Task: estimate the HISS result for Sc<sub>2</sub>CoPd (P4/mmm).
Answer: density of states within about 0.2 eV of the Fermi level 0.342 states/eV per atom, spin polarisation near the Fermi level 31.59 % and largest spin moment on one atom 1.689 μB

Q: What does HSE06 give for TiTa2Nb3 (P4/mmm) (-1.5% uniaxial strain along [110])?
A: The density of states within about 0.2 eV of the Fermi level is 1.388 states/eV per atom, the energy relative to the unstrained cell is 1.316 meV/atom and the uniaxial stress, positive in tension is -1.671 GPa.

Q: What does r2SCAN-L give for SrCaAu<sub>2</sub>Zn (Imm2) (+1% uniaxial strain along [001])?
A: The density of states within about 0.2 eV of the Fermi level is 0.452 states/eV per atom.

Q: What does HSEsol give for Al<sub>4</sub>NAs<sub>3</sub> (Amm2) (remark: doubtful: the average over energy may be far from the value at the Fermi level itself, and can even change the other way)?
A: The density of states within about 0.2 eV of the Fermi level is 0.039 states/eV per atom.

In experiments on unstrained Au (Fm-3m), the plasma energy is 8.7 eV and the plasma energy is 9.03 eV (Drude fit by eye to infrared optical constants).
Q: What does r2SCAN give for Au (Fm-3m) (+3% biaxial strain in the (111) plane, other dimensions held)?
A: The density of states within about 0.2 eV of the Fermi level is 0.280 states/eV per atom, the mean Fermi velocity is 14.10 10⁵ m/s, the Drude plasma energy (mean over directions) is 8.905 eV, the Drude plasma energy (in the basal plane) is 8.877 eV, the Drude plasma energy (along c) is 8.961 eV and the resistivity times mean free path, ρλ (mean over directions) is 8.828 10⁻¹⁶ Ω m².

Q: What does HISS give for CaRu<sub>2</sub>Ge<sub>2</sub> (I4/mmm)?
A: The density of states within about 0.2 eV of the Fermi level is 0.162 states/eV per atom.

Task: estimate the HISS result for Zr2TiCu (P4/mmm).
Answer: density of states within about 0.2 eV of the Fermi level 0.495 states/eV per atom and mean Fermi velocity 3.395 10⁵ m/s

Q: What does HISS give for Sn<sub>5</sub>C<sub>3</sub>Ge<sub>2</sub> (I-4m2)?
A: The density of states within about 0.2 eV of the Fermi level is 0.043 states/eV per atom.

Q: What does r2SCAN+SOC give for Hf<sub>2</sub>ZrVN<sub>4</sub> (P4mm) (remark: not the ground state)?
A: The density of states within about 0.2 eV of the Fermi level is 0.509 states/eV per atom and the largest orbital moment on one atom, in size is 0.003 μB.

Task: estimate the LDA result for WZrGe2 (P-6m2) (on the lattice of WTiGe2) (remark: doubtful).
Answer: density of states within about 0.2 eV of the Fermi level 0.533 states/eV per atom

Task: estimate the r2SCAN result for HfRu2Sb2 (I4/mmm).
Answer: density of states within about 0.2 eV of the Fermi level 0.442 states/eV per atom

Q: What does TASK give for SnSi3 (Cmcm) (-2.25% biaxial strain in the (100) plane)?
A: The density of states within about 0.2 eV of the Fermi level is 0.172 states/eV per atom.

Task: estimate the r2SCAN result for antiperovskite La3InO (Pm-3m) (+0.75% uniaxial strain along [110]).
Answer: density of states within about 0.2 eV of the Fermi level 0.591 states/eV per atom, energy relative to the unstrained cell 0.469 meV/atom and uniaxial stress, positive in tension 0.739 GPa

Q: What does HSE06 give for Au<sub>2</sub>Zn<sub>3</sub> (P-3m1)?
A: The density of states within about 0.2 eV of the Fermi level is 0.274 states/eV per atom.

Task: estimate the r2SCAN result for Cs<sub>2</sub>RbWBr<sub>6</sub> (Fm-3m).
Answer: density of states within about 0.2 eV of the Fermi level 1.413 states/eV per atom

Q: What does r2SCAN+rVV10 give for GeCdSn2SbAs3 (Cm)?
A: The density of states within about 0.2 eV of the Fermi level is 0.212 states/eV per atom.

Q: What does r2SCAN+SOC give for TaNb3C2N2 (P3m1)?
A: The density of states within about 0.2 eV of the Fermi level is 0.495 states/eV per atom.

Task: estimate the r2SCAN+rVV10 result for B<sub>4</sub>N<sub>2</sub>AsP (Pm).
Answer: density of states within about 0.2 eV of the Fermi level 0.014 states/eV per atom

Q: What does HSE12 give for SrPt5 (P6/mmm)?
A: The density of states within about 0.2 eV of the Fermi level is 0.439 states/eV per atom.

Task: estimate the AM05 result for TaMoCo<sub>6</sub> (P-6m2).
Answer: density of states within about 0.2 eV of the Fermi level 0.986 states/eV per atom

Task: estimate the LDA result for V<sub>2</sub>Ir<sub>3</sub>Mg (P4/mmm).
Answer: density of states within about 0.2 eV of the Fermi level 0.957 states/eV per atom

Q: What does HSE06 give for 4H-Ag (P63/mmc) (+2% biaxial strain in the (0001) plane)?
A: The density of states within about 0.2 eV of the Fermi level is 0.246 states/eV per atom, the mean Fermi velocity is 14.65 10⁵ m/s and the mean in-plane stress, positive in tension is 2.912 GPa.

Task: estimate the LDA result for ScSe (P63/mmc).
Answer: density of states within about 0.2 eV of the Fermi level 0.650 states/eV per atom and mean Fermi velocity 3.795 10⁵ m/s

Task: estimate the r2SCAN result for YScIn (P4/nmm).
Answer: density of states within about 0.2 eV of the Fermi level 1.077 states/eV per atom, Drude plasma energy (mean over directions) 2.316 eV, Drude plasma energy (in the basal plane) 2.559 eV, Drude plasma energy (along c) 1.732 eV, resistivity times mean free path, ρλ (mean over directions) 22.71 10⁻¹⁶ Ω m² and resistivity times mean free path, ρλ (in the basal plane) 18.96 10⁻¹⁶ Ω m²